DFT results

Al4InYSc6N12 (Cm, monoclinic) / PET-OMAD-S+D3(BJ) (machine-learned potential) / volume per atom 12.9 Å^3/atom
TiNiGe (P4/nmm) / DFT-PBEsol / volume per atom 13.7 Å^3/atom
W3MoO12 (Pmm2) / LAK (remark: doubtful) / harmonic average of the effective mass of holes over crystal directions 1.614 m_0
UAsTe (P4/nmm, tetragonal), (001)-plane biaxial strain: +1.5% / DFT-PBEsol / a-axis length 4.133 Å / c-axis length 8.479 Å / density 10.10 g cm⁻³ / mean distance to the closest neighbouring atom 2.988 Å / shortest center-to-vertex distance in the As coordination polyhedron 2.922 Å / distance from arsenic to the furthest atom in its first coordination sphere 2.949 Å [experimental value: unstrained UAsTe (UGeTe type, I4/mmm): density 9.836 g/cm³ (X-ray diffraction); unstrained UAsTe (P4/nmm): a = 4.167, c = 8.764 Å (diffraction)]
PtCu (Pmma, orthorhombic) / r2SCAN+SOC / electronic DOS in a window of about ±0.2 eV centered on the Fermi energy 0.699 states/eV per atom
C2H6Cl5TaTe (Cmc21, orthorhombic) / RS-DDH / calculated direct gap Eg,dir 3.779 eV
Cd3NiTi8 (P4/mmm, tetragonal) / PET-OMat-S (machine-learned potential) (remark: without LO-TO splitting) / maximum zone-center phonon frequency (no LO-TO splitting) 292 cm^-1
Ga4P2AsSb (P3m1), +1.5% biaxial strain in the (0001) plane / DFT (r2SCAN) / out-of-plane strain ε⊥ for the (0001) orientation -0.530 %
Pd2Co3Fe3 (P4mm, tetragonal), at 3 GPa / DFT (r2SCAN) / total magnetic moment per atom 1.85 μB/atom
PdCaBN (P4/nmm, tetragonal), (110)-plane biaxial strain: +2% / hybrid DFT (HSE06) / average in-plane normal stress (+ tensile, − compressive) 4.941 GPa
ordered Cs0.5Na0.5Br (P4/nmm, tetragonal), (001)-plane biaxial strain: +0.75% / DFT-PBEsol / CBM effective mass 0.35 m_0
Pd5MnP (P4/mmm, tetragonal) / DFT-PBEsol / density 10.12 g cm⁻³ / mean distance to the closest neighbouring atom 2.494 Å / a-axis length 3.878 Å / c-axis length 6.745 Å / average distance from the Pd site to the atoms in its nearest-neighbour shell 2.611 Å [experimental value: a = 3.899, c = 6.867 Å (tetragonal anti-CeCoIn5 type, 300 K, single-crystal XRD)]
CaNb2Se6 (C2/m) / DFT (r2SCAN) / ΔHf -1.01 eV atom⁻¹
Ta4Zr4TeSe3 (I4mm, tetragonal) / rVV10 / electronic DOS in a window of about ±0.4 eV centered on the Fermi energy 0.654 states/eV per atom / G_VRH 42.93 GPa / Young's modulus E in the Hill approximation 106.0 GPa / C11 231.3 GPa / C13 35.43 GPa / C33 59.03 GPa
Zr3Sc6SO2 (C2/m, monoclinic) / DFT-PBEsol / electronic DOS in a window of about ±0.4 eV centered on the Fermi energy 0.956 states/eV per atom
Gd2CN2O2 (P-3m1, trigonal) / PET-OMat-S (machine-learned potential) / volume per atom 14.8 Å^3/atom